Calculated properties

2H-SnS₂ by r2SCAN0 -> formation energy -0.5 eV/atom [measured: formation enthalpy -153.6 kJ/mol (298 K)]
defect pyrochlore AgSbO₃ by BLYP -> formation energy -0.9 eV/atom
cubic SiP₂ by BEEF-vdW -> formation energy -0.1 eV/atom
Na₂SiO₃ (space group Cmc2₁) by DFT-PBEsol -> formation energy -2.4 eV/atom [measured: formation enthalpy -1528 kJ/mol (298.16 K, crystalline)]
KBH4 (space group P42/nmc) by DFT-HSE06 -> formation energy -0.4 eV/atom [measured: KBH4 (Fm-3m): formation enthalpy -227.4 kJ/mol (298 K)]
titanite-type CaSi₂O₅ by vdW-DF3-opt2 -> formation energy -3.1 eV/atom [measured: CaSi2O5 (P-1): formation enthalpy -2483 kJ/mol (by high-temperature oxide melt calorimetry)]
SrO₂ (space group I4/mmm) by DFT-PBEsol -> formation energy -2.0 eV/atom [measured: formation enthalpy -633.5 kJ/mol (tetragonal, 298 K)]
wurtzite ZnS (space group P6₃mc) by DFT (LDA) -> formation energy -0.8 eV/atom [measured: ZnS (phase not stated): formation enthalpy -205.98 kJ/mol (298.15 K)]
B1 LiCl by vdW-DF2 -> formation energy -2.1 eV/atom [measured: formation enthalpy -408.4 kJ/mol (cubic, 298 K)]
ZnBr2 (space group I41/acd) by r2SCAN+D3 -> formation energy -1.0 eV/atom [measured: formation enthalpy -77 kcal/mol, or -1.11 eV/atom (298 K)]
RDP (RbH₂PO₄) (space group I4̄2d) by DFT-PBEsol -> formation energy -1.9 eV/atom [measured: formation enthalpy -2.0336 eV/atom (298 K)]
spinel CoCr₂O₄ (space group Fd3̄m) by r2SCAN+D4 -> formation energy -2.2 eV/atom [measured: formation enthalpy -1430 kJ/mol (298 K, thermochemical tables)]
orthorhombic GdScO₃ by revPBE+D3 -> formation energy -3.5 eV/atom
Ba₃P₃O₁₀Cl (space group Pca2₁) by DFT-PBEsol -> formation energy -2.8 eV/atom
YAg₂ (space group I4/mmm) by PBE+D3 -> formation energy -0.3 eV/atom [measured: formation enthalpy -79.8 kJ/mol, or -0.2757 eV/atom (high-temperature direct synthesis calorimetry)]
dolerophanite (Cu₂O(SO₄)) by DFT (LDA) -> formation energy -1.2 eV/atom [measured: formation enthalpy -927.6 kJ/mol (298 K)]